DFT results

2H-CuScO2 (P63/mmc); MS2; calculated smallest direct gap 2.319 eV; vs experiment: CuScO2 (3-layer polytype, R-3m): optical gap = 3.88 eV (powder, UV-vis absorption spectra)
HfSnO4 (P-4m2); GW (G0W0@LDA); calculated smallest direct gap 3.248 eV
Ruddlesden-Popper distrontium titanate, pressurized to 8 GPa; WC; calculated smallest direct gap 2.163 eV
orthorhombic iron diselenide, biaxial ε_∥ = +1%, (010) plane; PBEsol; calculated smallest direct gap 0.734 eV
In5ScN6 (Pmm2, No. 25); optB88-vdW; calculated smallest direct gap 0.310 eV
ordered MoS1.5Te0.5, 2D slab, -3% in-plane biaxial strain; HSE06@PBE; calculated smallest direct gap 1.979 eV
Al4PAs2Sb (Pmm2, No. 25), cell parameters taken from Ga4PAs2Sb; RPBE; calculated smallest direct gap 1.010 eV
RbLiTa2O6 (Pmm2, No. 25), +2% uniaxial deformation along [100], cell otherwise fixed; HSE06@PBE; calculated smallest direct gap 4.096 eV
SrPbSiGeO6 (Pmmm, No. 47), biaxial ε_∥ = +1.5%, (001) plane; GW (G0W0@PBE); calculated smallest direct gap 2.266 eV
HfSSe (P3m1, No. 156), biaxial ε_∥ = -1.2%, (0001) plane; WC; calculated smallest direct gap 1.342 eV
orthorhombic-I hafnium dioxide (Pbca, No. 61); PBEsol; calculated smallest direct gap 3.926 eV; vs experiment: HfO2 (monoclinic, P21/c): smallest direct gap = 5.61 eV (powder, 300 K, diffuse reflectance)
ordered In0.75Ga0.25Te, 2D slab, +3% in-plane biaxial strain; HSE06@PBE; calculated smallest direct gap 1.415 eV
Al3P2As (P3m1), +1.5% uniaxial strain along [0001], other dimensions held; PBE0; calculated smallest direct gap 3.958 eV
NaMgHBr2 (Pmmm); PW91; calculated smallest direct gap 4.015 eV
Li2AsPS6 (Cm, No. 8), biaxial ε_∥ = +2%, (100) plane; GW (G0W0@PBE); calculated smallest direct gap 3.281 eV
Al3PAsSb (P3m1), at 4 GPa; HSE06@PBE; calculated smallest direct gap 1.409 eV
TiHf2O6 (C222, No. 21); HSE06; calculated smallest direct gap 6.178 eV
PbSi9 (I-4, No. 82), [110]–[001] shear strain: +1.8%; HSE06@PBE; calculated smallest direct gap 1.629 eV
Zn3InAlO6 (R3m, No. 160); r²SCAN+D3(BJ); calculated smallest direct gap 1.897 eV
Ge3Si3N8 (R3), -3.6% biaxial strain in the (0001) plane; r²SCAN; calculated smallest direct gap 3.875 eV
bismuth(III) telluride (R-3m, No. 166), biaxial ε_∥ = -1%, (0001) plane; HSE03; calculated smallest direct gap 0.510 eV; vs experiment: unstrained Bi2Te3 (R-3m): smallest direct gap = 0.18 eV
PbCdTe2 (Cm, No. 8); HSE06@PBE; calculated smallest direct gap 1.646 eV
cubic indium(III) phosphide (F-43m, No. 216); PBE0; calculated smallest direct gap 1.730 eV; vs experiment: band gap = 1.35 eV (cubic (-43m))
Cs2TlGaI3F3 (R3m, No. 160); HSE06@PBE; calculated smallest direct gap 1.993 eV
rhombohedral antimony(III) iodide, biaxial ε_∥ = +1%, (0001) plane; HSE06@PBE; calculated smallest direct gap 2.557 eV; vs experiment: unstrained SbI3 (R-3): band gap = 2.3 eV
SnSi2O6 (C222, No. 21), cell parameters taken from GeSi2O6; PBE0@PBE; calculated smallest direct gap 5.981 eV
K2S (Fm-3m); HSE06; calculated smallest direct gap 3.474 eV
ordered Sn0.125Si0.375Ge0.5 (P-43m, No. 215), biaxial ε_∥ = -2%, (001) plane; HSE06@PBE; calculated smallest direct gap 0.606 eV
Al3As2Sb (I-4m2, No. 119), -1.5% uniaxial strain parallel to [001]; HSE06@PBE; calculated smallest direct gap 1.903 eV
Hf2Zr2Se4Te3S, 2D slab, +2% uniaxial strain along the shortest lattice vector, other dimensions fixed; HSE06 (remark: doubtful: the step to a band edge, which was taken from another method's bands, may not hold here); calculated smallest direct gap 0.291 eV
PbTiO2Se (P4/mmm, No. 123); HSE06 (remark: doubtful: the step to a band edge, which was taken from another method's bands, may not hold here); calculated smallest direct gap 0.551 eV
ordered AlP0.25Sb0.75 (Pmm2, No. 25); GW (G0W0@PBE); calculated smallest direct gap 1.254 eV